Q: What does r²SCAN+rVV10 give for Dy2O2(CN2) (P-3m1)?
A: The B0 is 139 GPa.

Task: estimate the r²SCAN+U result for CaCo15(CO3)16 (No. 148).
Answer: B0 129 GPa

Q: What does r2SCAN give for beta-silver gallate?
A: The B0 is 113 GPa.
Experiment gives AgGaO2 (3-layer polytype, R-3m) a bulk modulus of 169 GPa (powder, synchrotron XRD to 9.7 GPa).

Q: What does PBEsol give for Ta5N6 (No. 193)?
A: The B0 is 313 GPa.
When Ta5N6 (P63/mcm) is measured, the bulk modulus is 287 GPa (powder, synchrotron XRD in a diamond anvil cell to 41 GPa).

Q: What does r2SCAN give for MgTi3N (Pm-3m)?
A: The B0 is 149 GPa.

Q: What does r²SCAN+rVV10 give for TbMgSb (No. 139)?
A: The B0 is 68 GPa.

Task: estimate the r²SCAN+U result for MgMn8Si10O30 (No. 1).
Answer: B0 105 GPa

Task: estimate the r²SCAN+U result for CeMn2Ge4O12 (No. 125).
Answer: B0 126 GPa